Computed values

r²SCAN predicts that CrB2O4 (P21/c) has a formation energy per atom of -2.3 eV/atom.
an optimally tuned hybrid (PBE-based) predicts that LiPF6 (R-3) has a calculated lowest direct band gap minus fundamental band gap from the optimally tuned hybrid of 0.00 eV, a SR exact-exchange weight from optimal tuning of 49.0 % and a WF spread Ω for the orbital used to tune the hybrid of 2.25 Å².
HSE06 gives Rb2PbZnF6 (Fm-3m) a formation energy per atom of -2.6 eV/atom.
r2SCAN+U predicts that Cs4Fe5O10 (C2) has a mass per unit volume of 4.53 g/cc and an E_compound − E_competing phases of 77 meV per atom.
r²SCAN gives K4Mn3O6H2 (C2) a cell volume per atom of 16 A^3/atom.
PBE predicts that C54 TiSi2 (Fddd) has a cell volume per atom of 14 A^3/atom. Experiment gives TiSi2 (Fddd) a volume of 14.14 Å³/atom (diffraction).
r²SCAN gives GaNaC (P4/nmm) a total magnetic moment per atom of 0.0 μB per atom.
r2SCAN+rVV10 predicts that Li2Ca(CO3)2 (R-3) has a calculated Eg^dir of 5.72 eV.
PBE gives Pb3P2O8 (C2) a total magnetic moment per atom of 0.0 μB per atom.
r²SCAN gives FeYCaK7 (R-3m) a cell volume per atom of 57 A^3/atom.
r²SCAN gives BiGa2ZnNi2 (R-3m) (spin-unpolarized) a mass per unit volume of 8.41 g/cc, a crystal binding energy relative to isolated atoms of 3.38 eV/atom and a DOS at EF of 0.33 per eV per atom.
r²SCAN gives RaPoF6 (R-3m) an E_compound − E_competing phases of 57 meV per atom.
r²SCAN predicts that CoSr2Ge2O7 (P-42_1m) has a mass per unit volume of 4.59 g/cc, an E_compound − E_competing phases of 9 meV per atom and a crystal binding energy relative to isolated atoms of 5.29 eV/atom.
r²SCAN gives Bi3LiNa5 (Ama2) a mass per unit volume of 4.95 g/cc, an E_compound − E_competing phases of 14 meV per atom, a crystal binding energy relative to isolated atoms of 2.01 eV/atom and a DOS at EF of 0.22 per eV per atom.
r²SCAN gives AlNiSi (I4/mmm) a mass per unit volume of 4.58 g/cc, an E_compound − E_competing phases of 103 meV per atom, a crystal binding energy relative to isolated atoms of 4.73 eV/atom and a DOS at EF of 0.25 per eV per atom.
r²SCAN predicts that Pt4Sc3Si4 (Immm) has a total magnetic moment per atom of 0.0 μB per atom.